Ti3CuAl2 (space group P2/m), +2% biaxial strain in the (001) plane by EAM (force field) => volume per atom 16.8 Å³ per atom
SnPb2SiGe4 (space group No. 38), +0.75% biaxial strain parallel to (010) by PBE => volume per atom 29.7 Å³ per atom
wurtzite aluminum antimonide by LDA => volume per atom 28.3 Å³ per atom; vs lab value: AlSb (F-43m): volume 28.86 Å³/atom (diffraction)
Ag4Cu3Sn3 (space group Amm2), at 10 GPa by PET-MAD-S 1.6 (machine-learned potential) => volume per atom 16.5 Å³ per atom